DFT results

At the HSE06@PBE level, Al₂Ga₆P₇As [P3m1] shows a computed smallest direct gap of 2.120 eV.

According to LAK, rutile GeO2 [P42/mnm] has a cell volume per atom of 9.6 Å³/atom. As measured, it has a volume of 9.23 Å³/atom (diffraction).

At the r2SCAN+rVV10 level, NbTaN₂ [C2] (-0.5% (010) biaxial strain) shows a computed electronic band gap of 0.00 eV.

At the DFT (PBEsol) level, Hf3ZrO8 [P-42m] (+2% uniaxial strain along [001], other dimensions held) shows a mean nearest-neighbour (NN) spacing of 2.045 Å, a minimum first-shell distance around Hf of 2.037 Å and a maximum distance from Hf to its first-shell neighbors of 2.048 Å.

At the B3LYP level, InAl3As4 [P-43m] shows a computed smallest direct gap of 2.408 eV.

At the r2SCAN meta-GGA level, VK₂F₅ [C2/m] shows a largest local magnetic moment (spin contribution) of 1.840 Bohr magnetons.

According to DFT (PBEsol), rock-salt CaS [Fm-3m] has a cell volume per atom of 22.6 Å³/atom. When it is measured, the volume is 23.03 Å³/atom (diffraction).

At the r2SCAN meta-GGA level, GaIn₆SbAs₆ [R3m] shows a formation enthalpy of -0.37 eV/atom.